Calculated properties

We ran PET-OMAD-S (machine-learned potential) on B2 CuPd (Pm-3m) and found that its bulk modulus B is 168 GPa.

We ran DFT (PBE) on Ta2WSi3C6 (P3m1) and found that its density is 7.967 g/cc, its mean nearest-neighbor separation is 1.967 Å, its lattice parameter a is 3.189 Å, its unit-cell parameter c is 16.61 Å and its avg. NN distance at the W site (4 neighbors) is 2.064 Å.

When hexagonal HfMoN2 (P-6m2, No. 187) is calculated with r2SCAN+D3(BJ)+SOC, the N(E) within ~0.2 eV of EF is 0.553 states/eV per atom and the Fermi velocity averaged over the Fermi surface is 2.656 10⁵ m/s.

When cubic WSe3 (Pm-3m, No. 221) is calculated with rVV10, the atomic volume is 31.0 Å³ per atom.

When rhombohedral Cd2PCl (R3m, No. 160) (+2.4% biaxial strain in the (0001) plane, other dimensions held) is calculated with DFT (PBEsol), the strain energy is 9.904 meV/atom and the mean biaxial stress (tension positive) is 2.552 GPa.

We ran DFT (PBEsol) on Ba3HfO5 (I4/mcm) (remark: doubtful: it includes the strain energy of another functional's geometry) and found that its E_form is -2.93 eV atom⁻¹.

We ran SevenNet-l3i5 (machine-learned potential) on trigonal AlBN2 (P3m1, No. 156) (-3.6% biaxial strain in the (0001) plane) and found that its atomic volume is 7.9 Å³ per atom.

We ran DFT (r2SCAN) on tetragonal WCo7 (P4/mmm, No. 123) and found that its N(E) within ~0.2 eV of EF is 0.742 states/eV per atom, its electron spin polarization in an energy window around EF is -66.99 % and its maximum local spin moment is 2.023 Bohr magnetons.

When trigonal HfSi4C5 (P3m1, No. 156) is calculated with PET-OMat-S (machine-learned potential), the softest optical mode frequency at q = 0 (negative if unstable) is 26.59 cm-1.

When orthorhombic WHfSi2 (Pmc2_1, No. 26) is calculated with LAK, the N(E) within ~0.2 eV of EF is 0.562 states/eV per atom.

In the lab, unstrained Bi2Se3 (tetradymite, R-3m) shows a band gap of 0.27 eV (298 K). We ran mBJ on α-Bi2Se3 (+1.6% biaxial strain in the (0001) plane) and found that its calculated bandgap energy is 0.54 eV.

Measurements on unstrained NbPS (Immm) find a volume of 16.08 Å³/atom (diffraction). When orthorhombic NbPS (Immm, No. 71) (+1.5% uniaxial strain along [100]) is calculated with MACE-MPA-0 (machine-learned potential), the atomic volume is 16.4 Å³ per atom.

We ran DFT (PBE) on La2CoNiSe6 (R-3) (on the lattice of La2CoNiS6) and found that its calculated bandgap energy is 0.00 eV.

When trigonal Cu2FeSSe2 (P3m1, No. 156) (+2% uniaxial strain along [11-20]) is calculated with DFT (r2SCAN), the N(E) within ~0.4 eV of EF is 0.444 states/eV per atom, the electron spin polarization in an energy window around EF is -14.28 % and the maximum local spin moment is 3.021 Bohr magnetons.

We ran PET-OMat-S+D3(BJ) (machine-learned potential) on MnS (Cmc21) (+0.75% uniaxial strain along [100]) (remark: doubtful) and found that its strain energy is 0.193 meV/atom and its longitudinal stress in uniaxial tension (+) or compression (−) is 0.343 GPa.

We ran DFT (r2SCAN) on orthorhombic Li2GeO3 (Cmc2_1, No. 36) (-0.5% biaxial strain in the (010) plane) and found that its strain energy is 0.252 meV/atom and its mean biaxial stress (tension positive) is -0.765 GPa.

We ran DFT (PBEsol) on Pb2ZrNbO6 (P4/mmm) (at 8 GPa) and found that its atomic volume is 13.2 Å³ per atom.

In experiments on BN (F-43m), the volume is 5.91 Å³/atom (diffraction). We ran vdW-DF-cx on w-BN and found that its atomic volume is 6.0 Å³ per atom.

When hexagonal Pb3BPO3 (P6_3/mmc, No. 194) is calculated with DFT (PBEsol), the E_form is -1.12 eV atom⁻¹.

We ran DFT (PBE) on WNi2Al (Fm-3m) (at 4 GPa) and found that its atomic volume is 12.7 Å³ per atom.

When monoclinic GaAlSe3 (C2/m, No. 12) (+2% biaxial strain in the (001) plane) is calculated with DFT (PBE), the atomic volume is 23.8 Å³ per atom.

We ran PET-OMat-S (machine-learned potential) on tetragonal MnFe4 (I4/mmm, No. 139) (remark: without LO-TO splitting) and found that its maximum zone-center phonon frequency (no LO-TO splitting) is 230 cm-1.

When tetragonal KSrZrNbO6 (P4/nmm, No. 129) (+2.25% biaxial strain in the (001) plane) is calculated with DFT (PBEsol), the atomic volume is 13.9 Å³ per atom.

When rhombohedral ordered Mg0.5Zn0.5GeO3 (R3, No. 146) (+1.6% uniaxial strain along [0001]) is calculated with DFT (PBEsol), the atomic volume is 10.0 Å³ per atom.

Experiment gives unstrained GaS (P63/mmc) a band gap of 2.4 eV (approximate). When β-GaS (P6_3/mmc, No. 194) (+3% biaxial strain in the (0001) plane, other dimensions held) is calculated with HSE06@PBE, the calculated bandgap energy is 1.87 eV.

We ran DFT (PBE) on trigonal Sn2Si4C3Ge3 (P3m1, No. 156) and found that its N(E) within ~0.4 eV of EF is 0.175 states/eV per atom.

We ran PET-OMat-S (machine-learned potential) on orthorhombic ordered W0.5Mo0.5 (Cmme, No. 67) (at 3 GPa) and found that its softest optical mode frequency at q = 0 (negative if unstable) is 101.8 cm-1.

We ran DFT (PBEsol) on monoclinic CoPd3Si4 (Pm, No. 6) (-2.4% biaxial strain in the (001) plane) and found that its atomic volume is 13.4 Å³ per atom.

We ran SevenNet-l3i5 (machine-learned potential) on trigonal NiHgAsBr (P3m1, No. 156) (remark: doubtful: it relaxed to a cell whose proportions differ from the given one's by over 8%) and found that its modulus of rigidity (Hill average) is 8.68 GPa, its Young's modulus E in the Hill approximation is 24.85 GPa, its C11 is 63.04 GPa, its C12 is 50.76 GPa, its C13 is 59.80 GPa and its C33 is 112.2 GPa.

We ran DFT (PBEsol) on tetragonal Ga2Te5 (I4/m, No. 87) and found that its bulk modulus B is 23 GPa.

When FeGa2Te4 (P-42m) is calculated with PET-OMat-S (machine-learned potential) (remark: not the ground state), the atomic volume is 31.1 Å³ per atom.

When Y2ScInN4 (I-4m2) (+4.5% biaxial strain in the (001) plane, other dimensions held) is calculated with DFT (PBE), the electron effective mass m* is 0.37 mₑ.